According to LAK, cubic SrZrO3 in Pm-3m has a calculated minimum direct band gap of 4.350 eV.

At the HSE06 level, Mg$_{2}$ZnS$_{3}$ in P$\bar{3}$m1, trigonal shows a calculated minimum direct band gap of 3.232 eV.

At the HSE06@PBE level, a free-standing 2D crystal of MgAl$_{2}$S$_{4}$ shows a calculated minimum direct band gap of 3.344 eV.

According to HSEsol, ordered In$_{0.75}$Ga$_{0.25}$N in Pm, monoclinic (+1% axial strain in the [010] direction) has a calculated minimum direct band gap of 1.015 eV.

According to HSE06, PbZrO3 in Amm2 has a calculated minimum direct band gap of 4.007 eV.

At the HSE06@PBE level, ordered Mg$_{0.5}$Zn$_{0.5}$O in R3m, rhombohedral shows a calculated minimum direct band gap of 3.342 eV. As measured, Mg0.5Zn0.5O (alloy, P63mc) has a band gap of 4.5 eV (film).

According to HSE06@PBE, spinel Hf$_{3}$N$_{4}$ has a calculated minimum direct band gap of 2.202 eV. Measurements on Hf3N4 (I-43d) find a band gap of 2.05 eV (soft X-ray absorption and emission spectroscopy).

At the HSE06@PBE level, ordered In$_{0.5}$Ga$_{0.5}$P$_{0.5}$As$_{0.5}$ in R3m, rhombohedral shows a calculated minimum direct band gap of 0.737 eV.

At the PBEsol level, ordered Ge$_{0.5}$Sn$_{0.25}$Si$_{0.25}$O$_{2}$ in P1, triclinic (under biaxial strain of -2.25% in the (001) plane) shows a calculated minimum direct band gap of 3.376 eV.

According to HSE06, ordered Cd$_{0.25}$Mg$_{0.75}$S$_{0.5}$Se$_{0.5}$ in P3m1, trigonal (at p = 8 GPa) has a calculated minimum direct band gap of 2.941 eV.

At the HSE06 level, LiScCoH5 in P4/nmm (-3% biaxial strain in the (001) plane) (remark: doubtful: the step to a band edge, which was taken from another method's bands, may not hold here) shows a calculated minimum direct band gap of 1.412 eV.

According to r2SCAN, ZnSc2PbO6 in P-6m2 (remark: doubtful: the gap is so narrow that the bands may be crossed or inverted) has a calculated minimum direct band gap of 0.820 eV.

According to AM05, ScAl$_{2}$N$_{3}$ in P3m1, trigonal ((0001) biaxial strain, ε$_{∥}$ = +2%, ε$_{⊥}$ = 0) has a calculated minimum direct band gap of 2.969 eV.

At the PBE level, ZrGe$_{2}$O$_{6}$ in C222, orthorhombic (using the TiGe$_{2}$O$_{6}$ cell parameters) shows a calculated minimum direct band gap of 4.288 eV.

At the HSE06@PBE level, Mg$_{2}$PBr in R3m, rhombohedral ((11$\bar{2}$0) biaxial strain, ε$_{∥}$ = -3%, ε$_{⊥}$ = 0) shows a calculated minimum direct band gap of 1.099 eV.

At the GW (G0W0@PBE) level, TiSiO$_{4}$ in Cmmm, orthorhombic (using the SnSiO$_{4}$ cell parameters) shows a calculated minimum direct band gap of 2.632 eV.

At the HSE06@PBE level, ordered Ge$_{0.5}$Si$_{0.5}$O$_{2}$ in Imm2, orthorhombic (at p = 7.5 GPa) shows a calculated minimum direct band gap of 6.251 eV.

At the PBEsol level, ZrGe2N4 in R3m (-1.5% uniaxial strain along [0001]) shows a calculated minimum direct band gap of 1.063 eV.

At the r2SCAN level, tetragonal BaTiO$_{3}$ in P4mm, tetragonal (under biaxial strain of +3% in the (110) plane) shows a calculated minimum direct band gap of 2.668 eV. When unstrained BaTiO3 (P4mm) is measured, the smallest direct gap is 3.05 eV (298 K, optical absorption).

According to r2SCAN, ordered In$_{0.5}$Ga$_{0.5}$S$_{0.25}$Se$_{0.75}$ in P3m1, trigonal ((0001) biaxial strain, ε$_{∥}$ = +4.5%, ε$_{⊥}$ = 0) has a calculated minimum direct band gap of 0.312 eV.

At the PBEsol level, beta-SrCN$_{2}$ shows a calculated minimum direct band gap of 4.174 eV.

At the LDA level, Tl2SnCl6 in Fm-3m (-1.2% biaxial strain in the (001) plane) shows a calculated minimum direct band gap of 1.486 eV.

According to HSE06@PBE, ordered Cd$_{0.75}$Zn$_{0.25}$Te in Cm, monoclinic (under biaxial strain of +1.5% in the (001) plane) has a calculated minimum direct band gap of 1.338 eV.

At the GLLB-SC level, Ba$_{3}$ZrSn$_{2}$O$_{9}$ in P4/mmm, tetragonal (+1% axial strain in the [001] direction) shows a calculated minimum direct band gap of 3.793 eV.

According to B3LYP, Zn4SiGe3N8 in P1 has a calculated minimum direct band gap of 3.557 eV.

At the GW (G0W0@PBE) level, ordered Sc$_{0.5}$Al$_{0.5}$N in R3m, rhombohedral shows a calculated minimum direct band gap of 4.341 eV.

According to r2SCAN+rVV10, CSi$_{3}$O$_{8}$ in P3m1, trigonal has a calculated minimum direct band gap of 5.698 eV.

At the GW (G0W0@PBE) level, InScO$_{3}$ in P6$_{3}$/mmc, hexagonal (using the InGaO$_{3}$ cell parameters) shows a calculated minimum direct band gap of 4.382 eV.

According to B3LYP, SrPbHf$_{2}$O$_{6}$ in P4/mmm, tetragonal has a calculated minimum direct band gap of 4.899 eV.

At the r2SCAN level, ordered Ga$_{0.5}$Al$_{0.5}$N in P3m1, trigonal (under biaxial strain of +1% in the (0001) plane) shows a calculated minimum direct band gap of 3.102 eV.

According to PBE0, GaB$_{2}$N$_{2}$P in Amm2, orthorhombic (using the AlB$_{2}$N$_{2}$P cell parameters) has a calculated minimum direct band gap of 2.327 eV.

At the PBE level, Ba$_{2}$SrTi$_{3}$O$_{9}$ in Cmmm, orthorhombic shows a calculated minimum direct band gap of 1.947 eV.